Task: estimate the DFT-r2SCAN result for ordered Hf$_{0.5}$Zr$_{0.5}$O$_{2}$ (P2$_{1}$2$_{1}$2$_{1}$).
Answer: atomic volume 11.7 A^3/atom

Task: estimate the DFT-HSE06 result for ordered Cd$_{0.5}$Zn$_{0.5}$GeAs$_{2}$ (I-4) (no spin).
Answer: atomic volume 24.0 A^3/atom

Q: What does r²SCAN+rVV10 give for Mg$_{2}$ScSbN$_{4}$ (P2/c)?
A: The atomic volume is 10.8 A^3/atom.

Q: What does DFT-r2SCAN give for GaTe (R3m)?
A: The atomic volume is 31.9 A^3/atom.
As measured, GaTe (C2/m) has a volume of 29.94 Å³/atom (diffraction).

Task: estimate the DFT-r2SCAN result for K$_{4}$PtO$_{5}$ (C2).
Answer: atomic volume 17.5 A^3/atom

Q: What does DFT-r2SCAN give for LiPd3 (Pm-3m)?
A: The atomic volume is 14.2 A^3/atom.

Q: What does DFT-r2SCAN give for Sc$_{4}$Sb$_{2}$O (I4/mmm)?
A: The atomic volume is 20.0 A^3/atom.

Task: estimate the DFT-r2SCAN result for ScTi$_{8}$N$_{11}$ (C2/m).
Answer: atomic volume 10.7 A^3/atom

Task: estimate the DFT-r2SCAN result for Li8Ag24Po5 (P-3).
Answer: atomic volume 21.2 A^3/atom

Q: What does DFT-r2SCAN give for Ti$_{3}$CoNi$_{2}$Ga$_{3}$ (P-62c)?
A: The atomic volume is 13.6 A^3/atom.

Q: What does r²SCAN+rVV10 give for K$_{3}$HI$_{2}$ (Pnma)?
A: The atomic volume is 36.4 A^3/atom.

Q: What does DFT-r2SCAN give for Ga$_{2}$BAs$_{3}$ (P4$_{2}$/mnm)?
A: The atomic volume is 20.4 A^3/atom.

Task: estimate the DFT-r2SCAN result for LiBaB$_{3}$O$_{6}$ (C222$_{1}$).
Answer: atomic volume 14.2 A^3/atom

Q: What does DFT-r2SCAN give for Cu6GaGe (P-6m2)?
A: The atomic volume is 12.3 A^3/atom.

Q: What does r²SCAN+rVV10 give for FePt$_{3}$Sb$_{3}$As$_{3}$Te$_{2}$ (P2$_{1}$)?
A: The atomic volume is 20.3 A^3/atom.

Q: What does DFT-r2SCAN give for Ba$_{2}$UO$_{5}$ (Pnma)?
A: The atomic volume is 17.6 A^3/atom.

Q: What does r²SCAN+rVV10 give for RbZnHTe (P2$_{1}$/m)?
A: The atomic volume is 29.5 A^3/atom.

Task: estimate the r²SCAN+U result for CaCeAlSiO$_{6}$ (R3).
Answer: atomic volume 10.0 A^3/atom

Q: What does DFT-r2SCAN give for Sc$_{7}$B$_{2}$N$_{5}$H$_{2}$ (P3m1)?
A: The atomic volume is 10.7 A^3/atom.

Q: What does DFT-r2SCAN give for Rb$_{3}$PbLa$_{4}$Ta$_{5}$O$_{21}$ (P2$_{1}$/m)?
A: The atomic volume is 16.7 A^3/atom.

Q: What does DFT-r2SCAN give for Zr$_{21}$S$_{8}$ (I4/m)?
A: The atomic volume is 19.8 A^3/atom.

Task: estimate the DFT-r2SCAN result for Nd$_{15}$Bi$_{2}$O$_{4}$(AsO$_{4}$)$_{15}$ (P1).
Answer: atomic volume 13.5 A^3/atom

Q: What does r²SCAN+rVV10 give for Li16Zn8Al16Se37S2 (P1)?
A: The atomic volume is 22.6 A^3/atom.

Task: estimate the DFT-r2SCAN result for (H$_{3}$O)SbTe$_{3}$O$_{12}$ (R3m).
Answer: atomic volume 12.8 A^3/atom